DFT results

Calculations on MnBi2Te4 [R-3m] with PBE+D3(BJ) yield a volume per atom of 30.5 Å3/atom. Measurements on MnBi2Te4 (R-3m) find a volume of 31.69 Å³/atom (diffraction).

Calculations on ordered Sn0.75Si0.25 [Fmm2] with MACE-MPA-0 (machine-learned potential) yield a volume per atom of 33.1 Å3/atom.